DFT results

## ordered PbS0.5Se0.5 (P4/mmm), neutral vacancy on the selenium sublattice (VSe), periodic cell with 32 atoms
r²SCAN results
average outward relaxation of the first-neighbor shell around the defect: -0.098 angstrom
displacement d_max of the most displaced host atom: 0.106 angstrom

## Cu3TiO4 (P2/m), neutral vacancy on the copper sublattice (VCu) (site 1 of 3), 32 atoms per supercell, pure elements as reference
r2SCAN+D3(BJ) results
remark: doubtful: it includes the strain energy of another functional's geometry
ΔE_f: 1.44 eV

## L10 PtNi (P4/mmm), tungsten substitutional on platinum (WPt), 1 out of 16
r²SCAN results
density of states within about 0.4 eV of the Fermi energy: 1.026 states/eV per atom
near-E_F spin polarization: -49.98 %
cell spin magnetic moment: 15.92 Bohr magnetons
largest atomic spin magnetic moment: 0.890 Bohr magnetons

## Pt8Sc2As (P4/mmm)
GGA-PBEsol results
density of states within about 0.4 eV of the Fermi energy: 0.410 states/eV per atom

## VNb4C2N3 (P3m1), neutral vacancy on the niobium sublattice (v_Nb) (site 4 of 4), 40 atoms per supercell, pure elements as reference
GAM results
remark: doubtful: it includes the strain energy of another functional's geometry
ΔE_f: 2.98 eV

## Cu12Sr (C2/m), neutral strontium interstitial (Sr_i), periodic cell with 26 atoms
GGA-PBEsol results
displacement d_max of the most displaced host atom: 0.692 angstrom

## sodalite-type Al6Cd4O12Te
DD-r2SCANH results
calculated width of the largest electronic gap close to E_F: 5.255 eV
calculated energy of the lowest unoccupied state relative to the highest occupied state: 5.255 eV

## AuTa4C3 (P63/mmc)
GGA-PBEsol results
enthalpy of formation: -0.60 eV per atom

## Cs2Rb3CuSb2 (R3m)
r²SCAN results
ΔE_mix vs. R-3m Cs5CuSb2 and R-3m Rb5CuSb2: -12.67 meV per atom

## Zr2Rh2SbAs (P-4m2)
GGA-PBEsol results
polycrystalline shear modulus in the Voigt-Reuss-Hill approximation: 66.24 GPa
Young's modulus (Voigt–Reuss–Hill average): 174.2 GPa
ΔE_mix vs. F-43m ZrRhSb and F-43m ZrRhAs: 21.55 meV per atom
Voigt-Reuss-Hill Poisson ratio ν_VRH: 0.315
longitudinal sound velocity v_l (polycrystalline): 5.413 km s⁻¹
polycrystalline shear wave velocity: 2.814 km s⁻¹

## Pt2ZrHfLa2 (Ibam), (001) surface plane, 4.7 Å thick
GGA-PBEsol results
surface formation energy: 1.23 J/m²

## CaNiGe (P4/nmm), (100) surface, 8.3 Å film
GGA-PBEsol results
surface formation energy: 1.01 J/m²

## CoNiZn2 (Fm-3m), (110) surface, 4.0 Å film
BEEF-vdW results
calculated electronic band gap: 0.00 eV

## Ca3Pd9B2Ge (P-3m1), Al substituting for B, 1 in 4
r²SCAN results
a: 5.770 angstrom
cell length c: 9.272 angstrom
mean dopant-site bond length (CN = 6): 2.494 angstrom
ΔV/V (per-atom volumes): 4.805 %

## AlGaNAs (P2221), selenium substitutional on arsenic (SeAs), 1 out of 8
MS-PBEl results
density of states within about 0.4 eV of the Fermi energy: 0.069 states/eV per atom

## V4GeSiN2 (P-6m2), neutral He interstitial, 32-atom cell, from the pure elements
GGA-PBEsol results
ΔE_f: 4.59 eV

## Pd3NiTiSc3 (C2/c)
GGA-PBEsol results
density of states within about 0.4 eV of the Fermi energy: 0.899 states/eV per atom
ΔE_mix vs. I4/mmm Sc3TiPd4 and I4/mmm Sc3TiNi4: 8.056 meV per atom

## MoW4Ge5Si5 (P1), bismuth substitutional on germanium (BiGe) (next to 2 Ge, 3 Si and 5 W), 1 out of 10
PET-MAD-S 1.6 (machine-learned potential) results
energy of substitution: 3.28 eV

## IrCa4O6 (R-3c), zirconium substitutional on calcium (ZrCa) (6-fold site), 1 out of 16
r²SCAN results
a: 9.343 angstrom
cell length c: 11.15 angstrom
mean dopant-site bond length (CN = 6): 2.137 angstrom
ΔV/V (per-atom volumes): -0.412 %

## Cd8La2LiZn (Pmm2)
MS-B86bl results
remark: doubtful: it includes the strain energy of another functional's geometry
enthalpy of formation: -0.26 eV per atom

## Sb2S2Se (C2/m), neutral vacancy on the sulfur sublattice (VS) (2-fold site), periodic cell with 30 atoms
TASK results
calculated width of the largest electronic gap close to E_F: 0.670 eV
calculated energy of the lowest unoccupied state relative to the highest occupied state: 0.404 eV
measured: Sb2S2Se (alloy, Pnma): band gap 1.42 eV (film, optical transmission)

## Mo4Ta2BC3 (Amm2)
PET-MAD-S 1.6 (machine-learned potential) results
polycrystalline shear modulus in the Voigt-Reuss-Hill approximation: 106.4 GPa
Young's modulus (Voigt–Reuss–Hill average): 283.3 GPa
maximum phonon frequency at Γ (simulation cell): 635.4 cm⁻¹
Voigt-Reuss-Hill Poisson ratio ν_VRH: 0.331
longitudinal sound velocity v_l (polycrystalline): 6.052 km s⁻¹
polycrystalline shear wave velocity: 3.039 km s⁻¹

## NiRhLa2B2N2 (P-4m2), neutral vacancy on the nitrogen sublattice (VN), periodic cell with 32 atoms
LDA results
density of states within about 0.4 eV of the Fermi energy: 0.350 states/eV per atom

## 4H-silver, (10-11) surface plane, 4.2 Å thick
HSE results
density of states within about 0.2 eV of the Fermi energy: 0.260 states/eV per atom